How well do first-principles methods describe CsPuP2S7 (P21/c)?

Volume: calculated: r2SCAN+rVV10 25.97 Å³/atom | expt.: 26.00 Å³/atom (diffraction)